Within rVV10, Ir substituting for Si (site 2 of 2) in SiSe2 (space group P21/c) (1 in 8) is found to have a calculated widest gap near the Fermi level of 0.294 eV and a calculated gap between filled and empty levels of 0.000 eV. Experimentally, undoped SiSe2 (phase not stated) has a band gap of 2.4 eV.
Within r2SCAN meta-GGA, a two-dimensional structure of In5GaTeSe5 is found to have a calculated widest gap near the Fermi level of 1.756 eV and a calculated gap between filled and empty levels of 1.756 eV.
Within HSE06 hybrid DFT, thortveitite (Sc2Si2O7) (space group C2/m) is found to have a calculated widest gap near the Fermi level of 6.373 eV and a calculated gap between filled and empty levels of 6.373 eV.
Within DD-r²SCANH, a Li dopant on a Ge site (Li(Ge)) in α-PbO2-type GeO2 (substitution level 1/8) is found to have a calculated widest gap near the Fermi level of 2.127 eV, a calculated gap between filled and empty levels of 0.824 eV, a net spin moment of the cell of 3 μB and a largest spin moment on one atom of 0.756 μB. Measurements on undoped GeO2 (amorphous) find an optical gap of 5.6 eV (absorption edge, fused glass).
Within CAM-B3LYP, a Bi dopant on a Sb site (Bi(Sb)) (site 2 of 3) in Al4B2As3Sb3 (space group Cm, No. 8) (substitution level 1/9) is found to have a calculated widest gap near the Fermi level of 3.529 eV and a calculated gap between filled and empty levels of 3.529 eV.
Within HSE06+D3(BJ), In2Te5(I) is found to have a calculated widest gap near the Fermi level of 1.378 eV and a calculated gap between filled and empty levels of 1.378 eV.
A Ca dopant on an Y site (Ca(Y)) in tetragonal double perovskite Ba2YTaO6 (substitution level 1/4) was studied in DD-r²SCANH (remark: doubtful: the moment doesn't fit the electron count, so bands are partly filled on this k-mesh), where its calculated widest gap near the Fermi level equals 5.353 eV, its calculated gap between filled and empty levels equals 0.000 eV, its net spin moment of the cell equals 0.500 μB and its largest spin moment on one atom equals 0.053 μB. In the lab, undoped Ba2YTaO6 (Fm-3m) shows a band gap of 4.6 eV (powder, diffuse reflectance).
Within HSEsol, open-framework Si (Si24) (space group Cmcm) is found to have a calculated widest gap near the Fermi level of 0.950 eV and a calculated gap between filled and empty levels of 0.950 eV. Experiment gives it a band gap of 1.35 eV (Si24, quasi-direct).
Within HSE06 hybrid DFT, P substituting for O in Ba2ZrSnO6 (space group Fm-3m) (1 in 24) is found to have a calculated widest gap near the Fermi level of 2.641 eV, a net spin moment of the cell of 1 μB and a largest spin moment on one atom of 0.336 μB. In experiments on undoped BaZr0.5Sn0.5O3 (alloy, Pm-3m), the band gap is 4.2 eV (UV-vis diffuse reflectance at room temperature).
HgZn2SeTe2 (space group Pm) was studied in r²SCANh, where its calculated widest gap near the Fermi level equals 1.039 eV and its calculated gap between filled and empty levels equals 1.039 eV.
Se substituting for P (site 2 of 2) in Ga2NP (space group P1) (1 in 8) was studied in HSE06 hybrid DFT, where its calculated widest gap near the Fermi level equals 1.057 eV and its calculated gap between filled and empty levels equals 0.000 eV.
Bi substituting for Pt (site 3 of 3) in a sheet of Pt2S3Se (1 in 12) was studied in SCAN+rVV10, where its calculated widest gap near the Fermi level equals 1.120 eV and its calculated gap between filled and empty levels equals 0.000 eV.